perovskite YMnO$_{3}$ / r2SCAN meta-GGA / lowest optical vibration at Γ 101 cm⁻¹
Rh$_{3}$BSb in P6$_{3}$/mmc / r2SCAN meta-GGA / lowest optical vibration at Γ -42 cm⁻¹ / highest vibration at Γ, without the longitudinal shift 640 cm⁻¹
Gd$_{3}$FeO$_{6}$ in Cmc2$_{1}$ / r2SCAN meta-GGA / lowest optical vibration at Γ 74 cm⁻¹
NiAsO3 in P1 / r²SCAN+U / lowest optical vibration at Γ 137 cm⁻¹
1T-NiTe$_{2}$ / r²SCAN+rVV10 / lowest optical vibration at Γ 84 cm⁻¹ / highest vibration at Γ, without the longitudinal shift 227 cm⁻¹
InGe$_{2}$SbTe$_{5}$ in P3m1 / r²SCAN+rVV10 / lowest optical vibration at Γ -49 cm⁻¹ / highest vibration at Γ, without the longitudinal shift 174 cm⁻¹
AlAsO$_{3}$ in R$\bar{3}$ / r²SCAN+D4 / lowest optical vibration at Γ 192 cm⁻¹ / highest vibration at Γ, with the longitudinal shift 856 cm⁻¹ / static permittivity across the layers 5.05
LiGdO$_{2}$ in Pnma / r2SCAN meta-GGA / lowest optical vibration at Γ 56 cm⁻¹
Zr16CrAs15 in Im-3m / r2SCAN meta-GGA / lowest optical vibration at Γ 58 cm⁻¹ / highest vibration at Γ, without the longitudinal shift 285 cm⁻¹
Ba$_{3}$SnP$_{3}$ in P2$_{1}$/c / r²SCAN+rVV10 / lowest optical vibration at Γ 37 cm⁻¹ / highest vibration at Γ, with the longitudinal shift 339 cm⁻¹
Sc$_{5}$Ge$_{2}$Te$_{2}$ in Cmce / r2SCAN meta-GGA / lowest optical vibration at Γ 65 cm⁻¹ / highest vibration at Γ, without the longitudinal shift 249 cm⁻¹
M-GdNbO$_{4}$ / r2SCAN meta-GGA / lowest optical vibration at Γ 116 cm⁻¹
Gd2WO6 in P212121 / r2SCAN meta-GGA / lowest optical vibration at Γ 62 cm⁻¹
BiAsS3 in Pnma / r²SCAN+rVV10 / lowest optical vibration at Γ -41 cm⁻¹ / highest vibration at Γ, with the longitudinal shift 371 cm⁻¹
Zn$_{3}$Te$_{2}$Se in Cc / r²SCAN+rVV10 / lowest optical vibration at Γ 46 cm⁻¹ / highest vibration at Γ, with the longitudinal shift 229 cm⁻¹
AgAuCl$_{4}$ in C2/c / r²SCAN+D4 / lowest optical vibration at Γ 25 cm⁻¹ / highest vibration at Γ, with the longitudinal shift 350 cm⁻¹
SrRhTeO$_{6}$ in P312 / r2SCAN meta-GGA / lowest optical vibration at Γ 126 cm⁻¹
AsSe$_{2}$ in C2 / r²SCAN+D4 / lowest optical vibration at Γ 25 cm⁻¹ / highest vibration at Γ, with the longitudinal shift 281 cm⁻¹ / static permittivity across the layers 6.92
low-temperature orthorhombic La$_{2}$NiO$_{4}$ / r²SCAN+U / lowest optical vibration at Γ 65 cm⁻¹
La$_{2}$HfSe$_{5}$ in Pnma / r²SCAN+rVV10 / lowest optical vibration at Γ 43 cm⁻¹ / highest vibration at Γ, with the longitudinal shift 226 cm⁻¹
LiInF$_{4}$ in Pbcn / lattice dynamics at Γ (perturbation theory in HSE06, with r²SCAN's k-mesh correction) / lowest optical vibration at Γ 59 cm⁻¹ / highest vibration at Γ, without the longitudinal shift 564 cm⁻¹
ordered ZnTe$_{0.75}$Se$_{0.25}$ in P$\bar{4}$3m / r²SCAN+rVV10 / lowest optical vibration at Γ 58 cm⁻¹ / highest vibration at Γ, with the longitudinal shift 218 cm⁻¹
CsCuZrSe$_{3}$ in Cmcm / r²SCAN+rVV10 / lowest optical vibration at Γ 31 cm⁻¹ / highest vibration at Γ, with the longitudinal shift 247 cm⁻¹
Nb$_{36}$PtGa$_{17}$C$_{18}$ in P$\bar{6}$m2 / r2SCAN meta-GGA / lowest optical vibration at Γ -27 cm⁻¹ / highest vibration at Γ, without the longitudinal shift 640 cm⁻¹
Hf$_{5}$Al$_{3}$C in P6$_{3}$/mcm / r2SCAN meta-GGA / lowest optical vibration at Γ -23 cm⁻¹ / highest vibration at Γ, without the longitudinal shift 676 cm⁻¹
orthorhombic NiSi in Pnma / r2SCAN meta-GGA / lowest optical vibration at Γ 159 cm⁻¹ / highest vibration at Γ, without the longitudinal shift 414 cm⁻¹ [lab value: NiSi (Pnma): highest zone-centre phonon = 398 cm⁻¹ (film, Raman scattering at room temperature)]